First-principles data

With r²SCAN, we obtain for hexagonal CGeV$_{2}$ in No. 194 (at 6 GPa) a density of electronic states g(E) within roughly 0.2 eV on either side of the Fermi level of 0.583 states/eV per atom.

Calculations on tetragonal MgSnV in No. 129 (at 4 GPa) with HSE06 yield a density of electronic states g(E) within roughly 0.2 eV on either side of the Fermi level of 0.456 states/eV per atom.

Calculations on GeSi3C6 in Cm (at 5 GPa) with r²SCAN yield a density of electronic states g(E) within roughly 0.2 eV on either side of the Fermi level of 0.140 states/eV per atom.

Calculations on rock-salt CTa ((110) in-plane biaxial strain of -1.6%) with optB86b-vdW yield a density of electronic states g(E) within roughly 0.2 eV on either side of the Fermi level of 0.308 states/eV per atom, an average electron speed at the Fermi level of 9.525 10⁵ m/s, a direction-averaged Drude plasma frequency of 8.321 eV and a direction-averaged ρλ of 6.912 10⁻¹⁶ Ω m². Experimentally, unstrained CTa (Fm-3m) has a plasma energy of 7.9 eV (fit to optical phase data).

With PBEsol, we obtain for tetragonal CuGdGe$_{2}$Mn in No. 119 ((100) in-plane biaxial strain of -1.2%) a density of electronic states g(E) within roughly 0.2 eV on either side of the Fermi level of 0.532 states/eV per atom, an electron spin polarization in an energy window around E$_{F}$ of -27.72 %, a highest spin moment of any atom of 7.059 Bohr magnetons, an E$_{strain}$ of 3.020 meV atom⁻¹ and an average in-plane normal stress (+ tensile, − compressive) of -2.466 GPa.

With r²SCAN, we obtain for tetragonal MgRhZr$_{2}$ in No. 99 a density of electronic states g(E) within roughly 0.2 eV on either side of the Fermi level of 0.464 states/eV per atom and an average electron speed at the Fermi level of 4.213 10⁵ m/s.

With HISS, we obtain for tetragonal InNi$_{6}$Ta in No. 123 a density of electronic states g(E) within roughly 0.2 eV on either side of the Fermi level of 0.111 states/eV per atom.

With LAK, we obtain for tetragonal Cu$_{2}$MgSnTe$_{4}$ in No. 111 a density of electronic states g(E) within roughly 0.2 eV on either side of the Fermi level of 0.105 states/eV per atom.

With PBEsol, we obtain for orthorhombic AlSc$_{2}$Zn in No. 51 a density of electronic states g(E) within roughly 0.2 eV on either side of the Fermi level of 0.689 states/eV per atom, a G$_{Hill}$ of 45.01 GPa, a polycrystalline Young's modulus (Hill) of 114.3 GPa, a VRH Poisson's ratio of 0.270, a polycrystalline longitudinal sound velocity of 5.890 km/s and a polycrystalline shear wave velocity of 3.307 km/s.

With HSE06, we obtain for orthorhombic AgAl$_{5}$MoNb in No. 25 a density of electronic states g(E) within roughly 0.2 eV on either side of the Fermi level of 0.258 states/eV per atom.

Calculations on NbNi3 in Pm-3n with LDA yield a density of electronic states g(E) within roughly 0.2 eV on either side of the Fermi level of 0.891 states/eV per atom.

With WC, we obtain for Zr2GaC in R3m a density of electronic states g(E) within roughly 0.2 eV on either side of the Fermi level of 0.376 states/eV per atom and an average electron speed at the Fermi level of 4.591 10⁵ m/s.

Calculations on trigonal CaInNi$_{2}$Zn$_{2}$ in No. 164 (using the CaNi$_{2}$AgZn$_{2}$ cell parameters) with HSE06 yield a density of electronic states g(E) within roughly 0.2 eV on either side of the Fermi level of 0.302 states/eV per atom.

With vdW-DF3-opt1, we obtain for tetragonal NSnYZn$_{2}$ in No. 123 a density of electronic states g(E) within roughly 0.2 eV on either side of the Fermi level of 0.161 states/eV per atom.

Calculations on trigonal Pt$_{2}$Se$_{6}$Sn in No. 164 (+1.5% biaxial strain in (0001), no Poisson relaxation) with LDA yield a density of electronic states g(E) within roughly 0.2 eV on either side of the Fermi level of 0.143 states/eV per atom.

With r²SCAN+SOC, we obtain for HfAu5Al4 in P4/mmm a density of electronic states g(E) within roughly 0.2 eV on either side of the Fermi level of 0.385 states/eV per atom.

Calculations on orthorhombic Pd$_{2}$W in No. 71 (using the NbPd$_{2}$ cell parameters) with LDA yield a density of electronic states g(E) within roughly 0.2 eV on either side of the Fermi level of 0.572 states/eV per atom and an average electron speed at the Fermi level of 4.856 10⁵ m/s.

With HSE06, we obtain for Pt7Ag in Fm-3m a density of electronic states g(E) within roughly 0.2 eV on either side of the Fermi level of 0.847 states/eV per atom.

With MS-PBEl, we obtain for Ta5Mo in P-3m1 a density of electronic states g(E) within roughly 0.2 eV on either side of the Fermi level of 1.105 states/eV per atom.

Calculations on orthorhombic GePt$_{5}$Si$_{3}$ in No. 38 with r²SCAN yield a density of electronic states g(E) within roughly 0.2 eV on either side of the Fermi level of 0.333 states/eV per atom.

With r²SCAN, we obtain for LaCo2B2 in Fddd (on the lattice of YCo2B2) (remark: doubtful: the average over energy may be far from the value at the Fermi level itself, and can even change the other way) a density of electronic states g(E) within roughly 0.2 eV on either side of the Fermi level of 0.404 states/eV per atom.

Calculations on orthorhombic C$_{2}$Ge$_{2}$Nb$_{3}$Sn in No. 25 with PBEsol yield a density of electronic states g(E) within roughly 0.2 eV on either side of the Fermi level of 0.624 states/eV per atom.

Calculations on tetragonal GaGeMn$_{2}$ in No. 107 with r²SCAN+rVV10 yield a density of electronic states g(E) within roughly 0.2 eV on either side of the Fermi level of 0.513 states/eV per atom, an average electron speed at the Fermi level of 5.319 10⁵ m/s, an electron spin polarization in an energy window around E$_{F}$ of -6.22 % and a highest spin moment of any atom of 3.533 Bohr magnetons.

Calculations on tetragonal Hf$_{3}$Si$_{2}$ in No. 127 ((001) in-plane biaxial strain of +1%) with vdW-DF-cx yield a density of electronic states g(E) within roughly 0.2 eV on either side of the Fermi level of 0.700 states/eV per atom, an E$_{strain}$ of 2.484 meV atom⁻¹ and an average in-plane normal stress (+ tensile, − compressive) of 2.275 GPa.